Simulation summary

| compound | symmetry | system | functional | remark | result | experimental value |
|---|---|---|---|---|---|---|
| BaNd2S4 | Pnma | (100) surface | r2SCAN | - | surface energy 0.59 J/m² | - |
| Ga3AlO6 | P-1 | - | r2SCAN | - | theoretical band gap 3.48 eV | Al0.5Ga1.5O3 (alloy, monoclinic beta, C2/m): band gap = 5.15 eV (film, XPS energy loss onset) |
| Bi4CdSe7 | P-3m1 | NSP calculation | r²SCAN+D4 | - | volume 28.2 Å³ per atom | - |
| Ag2CdGeTe3Se (001) surface | Cm | - | r²SCAN+rVV10 | - | surface energy 0.34 J/m² | - |
| Hf4Fe3Cu | P4/mmm | - | r2SCAN | - | mean energy of a set of vacancies 1.56 eV | - |
| Ga5As3Te3 (010) surface | Pmm2 | - | r2SCAN | - | adsorption energy of whole CH4 in r2SCAN -0.11 eV | - |
| Hf2Ta2Al3 | P6/mmm | - | RPBE | −0.77 eV and −1.05 eV on other faces | adsorption energy of H by RPBE -0.98 eV | - |
| Pd2Au | C2/c | - | r2SCAN | - | shear modulus 33 GPa; Young's modulus 93 GPa | - |
| YSc3O6 | Ia-3 | vanadium substitutional on Sc | r²SCAN, against HSE06's band edges | - | defect's donor level, below the conduction-band bottom 2.62 eV; defect's acceptor level, above the valence-band top 4.25 eV; defect's deepest level, from the nearer band edge 2.62 eV | - |
| Cd5TeS4 | I-4m2 | - | r2SCAN | - | bulk modulus 56 GPa | - |
| Ga3AlN4 (001) surface | Pm | - | HSE06, as a correction to r²SCAN+rVV10 | - | ionisation energy by HSE06 6.48 eV; electron affinity by HSE06 at the most stable face 2.72 eV | - |
| Sc2BiO | P4/nmm | pH: 7 | a Pourbaix diagram (r²SCAN+rVV10, with tabulated energies of ions and oxides) | - | driving force to decompose in water at pH 7 and 1.23 V 3.38 eV per atom; share of its atoms other than O and H that dissolve or leave as gas at pH 7 and 1.23 V 0.00 %; volume of the solids with oxygen that it turns into at pH 7 and 1.23 V, over its own 1.4 | - |
| CsYMo2O8 | P2/c | - | HSE06 | - | theoretical least direct gap 5.03 eV | - |
| Ni5ZrO4(BO3)2 | Pnma | - | r2SCAN | - | bulk modulus 181 GPa | - |
| corundum-type dititanium trioxide | - | - | r²SCAN+rVV10 | - | shear modulus 97 GPa; Young's modulus 256 GPa | shear modulus = 94.51 GPa (α-Al2O3 type, 296 K, Hill average of single-crystal constants, ultrasonic pulse) |
| HfZrO | Pmn2_1 | - | r2SCAN | - | formation energy -1.92 eV per atom | - |
| BaIr2O6 | R3 | - | r2SCAN | - | theoretical band gap 0.00 eV | - |
| cobalt(II) antimonate (CoSb2O6) | P-31m | - | r²SCAN+U | - | net magnetic moment 0.00 μB per atom | - |
| Ba16Hf3Ti12SiO48 | I4mm | - | HSEsol | - | volume 12.7 Å³ per atom | - |
| InGaBr4 | P2/c | - | r²SCAN+rVV10 | - | volume 33.1 Å³ per atom | - |
| MnBe2Si | R3m | - | PBEsol | - | bulk modulus 148 GPa | - |
| CaBi2O4 | C2/m | - | HSE06 | - | theoretical band gap 2.87 eV | - |
| HfMn2Ga5 | I4/mmm | - | r2SCAN | - | formation energy -0.32 eV per atom | - |
| Bi4GeS7 | P-3m1 | - | HSE06 | - | theoretical band gap 1.26 eV | - |